DFT results

rVV10 predicts that AlB$_{2}$As$_{3}$ (P3m1) (+1.6% (0001) biaxial strain) has a volume per atom of 18.3 Å^3/atom.

DFT (r2SCAN) gives TaNb$_{3}$V$_{2}$N$_{6}$ (P3m1) (+0.75% (0001) biaxial strain) a volume per atom of 10.3 Å^3/atom.

As measured, unstrained Ag2S (P21/c) has a volume of 18.95 Å³/atom (diffraction). MACE-MPA-0+D3(BJ) (machine-learned potential) gives Ag$_{2}$S (silver sulphide) (Cmcm) (uniaxial [100] strain of -1.5%) (remark: doubtful: it relaxed to a cell whose proportions differ from the given one's by over 8%) a volume per atom of 19.1 Å^3/atom.

DFT-PBEsol predicts that HfZrTiN3 (I4mm) (+2.25% biaxial strain in the (100) plane) has a volume per atom of 11.3 Å^3/atom.

DFT (r2SCAN) gives ordered CaI$_{0.25}$Br$_{1.75}$ (Cm) a volume per atom of 34.1 Å^3/atom.

DFT (LDA) predicts that MgCdZnTe3 (P3m1) has a volume per atom of 31.2 Å^3/atom.

EAM (force field) gives FePtPd$_{2}$Ni$_{4}$ (Pmm2) (+1% (010) biaxial strain) a volume per atom of 12.5 Å^3/atom.

DFT-PBE predicts that VPtAuSi$_{3}$ (Pmc2$_{1}$) has a volume per atom of 14.9 Å^3/atom.